Simulation summary

Formula & Space group & Case & Method & Result & measured \\
\hline
HfSiC2 & P63mc & +0.5% biaxial strain in the (10-10) plane & GGA-PBEsol & energy relative to the unstrained structure 0.615 meV atom⁻¹; average in-plane normal stress (+ tensile, − compressive) 1.568 GPa & - \\
MgFeO3 & R-3, rhombohedral & +4.5% biaxial strain in the (0001) plane, other dimensions held & GGA-PBE & net magnetization 0.40 μB/atom & - \\
Ag5In4Sn & Cm, monoclinic & +2% biaxial strain in the (010) plane & PBEsol+D3 & calculated energy band gap 0.00 eV & - \\
Mg2TiSiO6 & R3, rhombohedral & -1% uniaxial strain along [1-100] & rigid-ion Morse (force field) & V/N 9.9 Å³/atom & - \\
TaSi3C2Ge2 & Pm, monoclinic & - & r²SCAN & DOS within ~0.2 eV of EF 0.155 states/eV per atom & - \\
WMoS3Se & P3m1, trigonal & +1.5% biaxial strain in the (0001) plane & MACE-MPA-0+D3(BJ) (machine-learned potential) & energy relative to the unstrained structure 7.292 meV atom⁻¹; average in-plane normal stress (+ tensile, − compressive) 4.112 GPa & - \\
B-phase VO2 & - & -3% uniaxial strain along [100] & r²SCAN & calculated energy band gap 0.00 eV & VO2 (C2/m): band gap = 0.6 eV (give or take 0.1, in a phase that strain holds, at an unstated temperature, by infrared spectroscopy and ellipsometry, on a twinned crystal) \\
Pt2Ni2GeSi3 & Pm, monoclinic & -1% biaxial strain in the (100) plane & MACE-MPA-0 (machine-learned potential) & energy relative to the unstrained structure 1.829 meV atom⁻¹; average in-plane normal stress (+ tensile, − compressive) -2.112 GPa & - \\
Ti2SSe2Te & Cm, monoclinic & - & vdW-DF-C09 & enthalpy of formation -1.23 eV/atom & - \\
Ni2PCl & P-4m2, tetragonal & +3% biaxial strain in the (001) plane & GGA-PBE & V/N 16.5 Å³/atom & - \\
ordered Cd0.5Zn0.5Se & P-4m2, tetragonal & - & LDA & enthalpy of formation -0.58 eV/atom & - \\
famatinite Ga0.75Al0.25As & - & +1% biaxial strain in the (100) plane & HSE06@PBE & calculated energy band gap 1.42 eV & Ga0.75Al0.25As (alloy, F-43m): band gap = 1.81 eV (film, 300 K, direct, reflectivity) \\